Computed values

anorpiment (As<sub>2</sub>S<sub>3</sub>), under 2 GPa / PBEsol+D3(BJ) / hole eff. mass (directional harmonic avg.): 0.836 m0
triclinic C<sub>6</sub>H<sub>9</sub>N<sub>5</sub>Pd (P-1, No. 2) / DD-r²SCANH / theoretical bandgap: 6.58 eV
wurtzite GaAs, biaxially strained by -3% in the (11-20) plane / r²SCAN / cell volume per atom: 21.8 Å3/atom; vs lab value: unstrained GaAs (F-43m): volume 22.59 Å³/atom (diffraction)
monoclinic Pt<sub>3</sub>Si (C2/m, No. 12), biaxially strained by -1% in the (100) plane / r²SCAN / theoretical bandgap: 0.00 eV